Computed values

CdSiO3 (No. 148)
functional: r2SCAN
cell volume per atom: 10.3 Å³ per atom
observed: CdSiO3 (P21/c): volume = 12.62 Å³/atom (293 K, diffraction)

MgPd2Al (Fm-3m)
functional: PBEsol
cell volume per atom: 14.7 Å³ per atom